Q: What does SCAN give for Li₂NbOsO₆ (R3, #146) (remark: doubtful: it includes the strain energy of another functional's geometry)?
A: The ΔH_f is -2.10 eV per atom.

Q: What does DFT-PBEsol give for ordered Ge₀.₂₅Si₀.₇₅O₂ (C2, #5) (-2% uniaxial strain parallel to [001])?
A: The a-axis length is 7.109 Å, the cell parameter along the b axis is 7.102 Å, the c is 6.870 Å, the ρ_calc is 2.728 g/cc, the ⟨d_NN⟩ is 1.634 Å and the distance from oxygen to the closest atom in its first coordination shell is 1.620 Å.

Q: What does SevenNet-0 (machine-learned potential) give for ordered HgS₀.₂₅Se₀.₅Te₀.₂₅ (P3m1, #156) (lattice fixed to that of Cd₄SSe₂Te)?
A: The minimum optical phonon frequency ω_min at the Γ point (imaginary modes negative) is 12.10 cm⁻¹.

Task: estimate the Stillinger-Weber (force field) result for Cd2Zn3S5 (R3m) (-3% biaxial strain in the (11-20) plane, other dimensions held).
Answer: E(ε) − E(0) 25.85 meV atom⁻¹ and average of the two in-plane principal stresses (tension taken as positive) -6.882 GPa

Task: estimate the DFT-PBE result for Ga₂AlPAs₂ (I4̄m2, #119) (remark: without LO-TO splitting).
Answer: maximum zone-center phonon frequency (no LO-TO splitting) 377 cm⁻¹

Q: What does DFT-PBE give for niobium dioxide (Pbca, #61) (-1% equibiaxial strain in (001))?
A: The volume per atom is 10.8 Å^3/atom.
When unstrained NbO2 (I41/a) is measured, the volume is 11.68 Å³/atom (diffraction).

Task: estimate the DFT-PBEsol result for high quartz (silica).
Answer: computed E_g^dir 5.718 eV
Measurements on SiO2 (P42/mnm) find an optical gap of 8.75 eV (single crystal, 290 K, optical absorption threshold).

Q: What does DFT-PBE give for SnGeBi2Sb2S8 (P2)?
A: The average distance from the S site to the atoms in its nearest-neighbour shell is 2.819 Å.

Task: estimate the DFT (LDA) result for Hf₂NTe (Pmm2, #25).
Answer: volume per atom 16.9 Å^3/atom

Task: estimate the DFT (LDA) result for Nb2Cd3Bi4 (P-43m).
Answer: density of states N(E) averaged over approximately E_F ± 0.2 eV 0.849 states/eV per atom

Task: estimate the optB88-vdW result for AuSn₂Sb₂ (Aea2, #41) (-1% equibiaxial strain in (001)) (remark: doubtful).
Answer: density of states N(E) averaged over approximately E_F ± 0.2 eV 0.490 states/eV per atom

Task: estimate the MACE-MPA-0 (machine-learned potential) result for NiZn₂Te₃ (Imm2, #44).
Answer: ΔH_f -0.30 eV per atom

Q: What does DFT-PBEsol give for Zn2SeS (P3m1) (-1% uniaxial strain along [11-20])?
A: The E(ε) − E(0) is 0.558 meV atom⁻¹ and the axial stress under uniaxial loading (tensile positive) is -0.865 GPa.

Q: What does DFT-PBEsol give for TaCo₃ (Pm3̄m, #221) (lattice fixed to that of FeCo₃)?
A: The C44 is 251.3 GPa, the largest atomic spin magnetic moment is 0.000 μB, the Voigt-Reuss-Hill Poisson ratio ν_VRH is 0.287, the polycrystalline longitudinal elastic wave velocity v_l is 6.839 km/s, the isotropic aggregate V_S is 3.740 km/s and the elastic-constant Debye temperature T_D is 565.1 K.

Q: What does DFT-PBE give for HfZr2CN2 (I4mm)?
A: The density of states N(E) averaged over approximately E_F ± 0.2 eV is 0.254 states/eV per atom, the Drude plasma energy ħω_p averaged over directions is 6.280 eV, the intraband plasma energy for polarisation parallel to the basal plane is 7.009 eV, the Drude plasma frequency for light polarized along c is 4.481 eV, the directionally averaged resistivity–mean free path product is 10.76 10⁻¹⁶ Ω m² and the ab-plane ρ × λ is 8.796 10⁻¹⁶ Ω m².

Q: What does WC give for ordered Si₀.₅Ge₀.₅ (Cm, #8)?
A: The computed E_g^dir is 0.703 eV.